Calculated properties

LaPt4Al3 (R-3m), +1.5% biaxial strain in the (11-20) plane by DFT-PBEsol (remark: without LO-TO splitting) -> ω_max(Γ) 341 cm^-1
HfZrN2O (I4mm), +0.5% [110] uniaxial strain by DFT-HSE06 -> calculated lowest direct band-gap energy E_dir 2.936 eV
Al3P2As (I-4m2) by DFT-PBEsol -> aggregate shear-wave velocity VS 3.912 km s⁻¹, elastic-constant Debye temperature TD 467.9 K
ScAs3S6 (R3m), using the ScAs3Se6 cell parameters by TASK -> calculated lowest direct band-gap energy E_dir 1.563 eV
Na2ScInI6 (R3) by DFT-PBEsol -> C13 12.45 GPa, C33 21.02 GPa, C44 7.75 GPa, Poisson's ratio (Hill) 0.346, polycrystalline P-wave velocity 2.270 km s⁻¹, aggregate shear-wave velocity VS 1.102 km s⁻¹
strontium orthoplumbate (I4/mmm), using the Sr2GeO4 cell parameters by DFT-HSE06 -> calculated lowest direct band-gap energy E_dir 4.915 eV; vs experiment: unstrained Sr2PbO4 (orthorhombic Pbam): band gap = 1.75 eV (powder, 300 K, UV-Vis diffuse reflectance)
AgZnInSe3 (P1) by DFT-r2SCAN -> mean atomic volume 26 Å³/atom
Mg4Au4GaHg3 (P-43m) by AM05 (remark: without LO-TO splitting) -> ω_max(Γ) 239 cm^-1
Li2BaTiO4 (I-42m), under uniaxial strain of +1.5% in the [001] direction, other dimensions fixed by DFT (LDA) -> E_strained − E_unstrained 1.057 meV per atom, uniaxial stress σ (positive in tension) 1.979 GPa
SrLaBiS (R3m) by r²SCAN+SOC -> formation enthalpy -1.8 eV atom⁻¹
half-Heusler ZrCoBi, -1% [110] uniaxial strain by PET-MAD-S 1.6 (machine-learned potential) -> E_strained − E_unstrained 0.844 meV per atom, uniaxial stress σ (positive in tension) -1.424 GPa
B3N2P (C222), external pressure of 6 GPa by LC-ωPBE -> calculated E_gap 7.5 eV